Within r2SCAN meta-GGA, gold replacing silver (site 3 of 3) in AlAg [P3m1] (8.33% Au substitution) is found to have a unit-cell parameter a of 2.933 Å, a lattice parameter c of 13.31 Å, a mean dopant–neighbour distance over the 12 closest atoms of 2.883 Å and a volume change per atom of 0.014 %.

Measurements on FeYO3 (Pnma) find a = 5.591, b = 7.605, c = 5.283 Å (orthorhombic perovskite, 300 K, Pnma setting, powder XRD, on the paper's own axes) and a density of 5.667 g/cm³ (perovskite, from unit-cell volume). orthorhombic FeYO3 [Pnma] was studied in DFT (PBEsol), where its unit-cell parameter a equals 5.542 Å, its cell length b equals 7.364 Å, its lattice parameter c equals 5.132 Å, its crystallographic density D_x equals 6.112 g/cm³, its average nearest-neighbor distance equals 1.995 Å and its shortest interatomic distance d_min equals 1.916 Å.

Palladium replacing nickel in Al4NiY2Si2 [C2/m] (1 of 4 replaced) was studied in r2SCAN meta-GGA, where its unit-cell parameter a equals 5.827 Å, its cell length b equals 5.828 Å, its lattice parameter c equals 10.05 Å, its mean dopant–neighbour distance over the 8 closest atoms equals 2.506 Å and its volume change per atom equals 1.243 %.

Within r2SCAN meta-GGA, Ga substituting for Pb in Pb2Sn3HgTe6 [P-1] (1 in 6) is found to have a unit-cell parameter a of 4.473 Å, a cell length b of 8.908 Å, a lattice parameter c of 10.14 Å, a mean dopant–neighbour distance over the 6 closest atoms of 3.116 Å and a volume change per atom of -1.537 %.

AlIn5As6 [C2] was studied in r2SCAN meta-GGA, where its unit-cell parameter a equals 6.028 Å, its cell length b equals 18.10 Å and its lattice parameter c equals 6.032 Å.

Yttrium replacing calcium (site 3 of 5) in Ca11Sr [P4/mmm] (1 of 22 replaced) was studied in r2SCAN meta-GGA, where its unit-cell parameter a equals 5.619 Å, its lattice parameter c equals 16.62 Å, its mean dopant–neighbour distance over the 12 closest atoms equals 3.888 Å and its volume change per atom equals -1.268 %.

Within r2SCAN meta-GGA, ordered Ba2Si0.5Ge0.5 [R-3m] is found to have a unit-cell parameter a of 5.664 Å, a lattice parameter c of 27.71 Å, a crystallographic density D_x of 4.205 g/cm³, an average nearest-neighbor distance of 3.463 Å and a shortest interatomic distance d_min of 3.458 Å.

Within DFT (PBEsol), manganese replacing rhodium in RhNb [P4/mmm] (1 of 16 replaced) is found to have a unit-cell parameter a of 2.827 Å, a lattice parameter c of 3.832 Å, a mean dopant–neighbour distance over the 12 closest atoms of 2.793 Å and a volume change per atom of -0.114 %.

Within DFT (PBEsol), bismuth replacing tin in SnAu2U [R-3m] (1 of 8 replaced) is found to have a unit-cell parameter a of 4.928 Å, a lattice parameter c of 12.03 Å, a mean dopant–neighbour distance over the 8 closest atoms of 3.078 Å and a volume change per atom of 0.808 %.

Al4AgTi3 [P2/m] was studied in r2SCAN meta-GGA, where its unit-cell parameter a equals 4.928 Å, its cell length b equals 2.832 Å, its lattice parameter c equals 9.439 Å and its angle β between the conventional lattice vectors a and c equals 100.7 deg.

Cr5W [P-1] was studied in r2SCAN meta-GGA, where its unit-cell parameter a equals 2.903 Å, its cell length b equals 4.796 Å, its lattice parameter c equals 5.800 Å, its crystallographic density D_x equals 10.09 g/cm³, its average nearest-neighbor distance equals 2.472 Å and its mean bond length at the W site for 14-fold coordination equals 2.697 Å.

Within r2SCAN meta-GGA, selenium replacing sulfur in Cu3CsS2 [P-3m1] (1 of 12 replaced) is found to have a unit-cell parameter a of 5.313 Å, a mean dopant–neighbour distance over the 3 closest atoms of 2.284 Å and a volume change per atom of 0.673 %.

YbCdGe [P31m] was studied in r2SCAN meta-GGA, where its unit-cell parameter a equals 7.264 Å and its lattice parameter c equals 4.379 Å.

Within r2SCAN meta-GGA, Al9TaTi2 [Fmmm] is found to have a unit-cell parameter a of 5.407 Å, a cell length b of 8.555 Å and a lattice parameter c of 16.22 Å.

GaInSSe [P2/m] was studied in DFT (PBEsol), where its unit-cell parameter a equals 4.736 Å, its cell length b equals 3.848 Å and its lattice parameter c equals 10.29 Å.

Within r2SCAN meta-GGA, GaAl7Cd6Pt2Sr4 [I-42m] (remark: doubtful: the k-mesh, or the interpolation on it, may be too coarse) is found to have a unit-cell parameter a of 6.398 Å and a lattice parameter c of 22.36 Å.